DFT results

TaAl (space group Pm-3m) / GGA-PBEsol / volume per atom 16.4 Å³ per atom
RuCoNi2Si8 (space group P2/m) / r²SCAN / volume per atom 13.3 Å³ per atom
PbGeMoO6 (space group P312, #149) / PET-MAD-S 1.6 (machine-learned potential) / volume per atom 13.5 Å³ per atom
NaLi2Te3 (sodium lithium telluride) (space group P-62m, #189) / MACE-MPA-0 (machine-learned potential) / volume per atom 29.2 Å³ per atom
Cd2STe (space group P3m1, #156) / LDA / volume per atom 27.8 Å³ per atom
TiPdGe (titanium palladium germanide) (space group P-62m, #189), under biaxial strain of -0.5% in the (0001) plane / SevenNet-0 (machine-learned potential) / volume per atom 15.9 Å³ per atom [expt.: unstrained TiPdGe (P-62m): volume 15.52 Å³/atom (293 K, diffraction)]
In (space group Pm-3m) / r2SCAN+D3(BJ) / volume per atom 27.6 Å³ per atom [expt.: In (I4/mmm): volume 26.02 Å³/atom (diffraction)]
Li2MnO2 (space group P-3m1), +0.5% uniaxial strain along [0001] / SevenNet-l3i5 (machine-learned potential) / volume per atom 9.6 Å³ per atom [expt.: unstrained Li2MnO2 (P-3m1): volume 9.38 Å³/atom (diffraction)]
SnSiSe4 (space group C2), -0.5% biaxial strain in the (001) plane / GGA-PBEsol / volume per atom 30.4 Å³ per atom
Rh (space group Fm-3m) / GFN1-xTB (tight binding) / volume per atom 14.2 Å³ per atom [expt.: volume 13.75 Å³/atom (diffraction)]
Al2AsSb (space group R3m), -1.5% biaxial strain in the (0001) plane / LDA / volume per atom 25.0 Å³ per atom
TiSi3O8 (space group P3m1, #156), under biaxial strain of +4.5% in the (10-10) plane / r²SCAN / volume per atom 19.4 Å³ per atom
Mn2Te3O9 (space group P63/m, #176) / PBE+U / volume per atom 17.0 Å³ per atom
In3P2As (space group Cm, #8) / GFN1-xTB (tight binding) / volume per atom 27.0 Å³ per atom
pyrophanite (manganese metatitanate), under biaxial strain of -3% in the (0001) plane / rigid-ion Morse (force field) / volume per atom 10.8 Å³ per atom [expt.: unstrained MnTiO3 (R-3): volume 10.89 Å³/atom (diffraction)]
Mg-La-Cu compound Mg6LaCu (space group Amm2, #38), at 1.5 GPa / GGA-PBE / volume per atom 23.0 Å³ per atom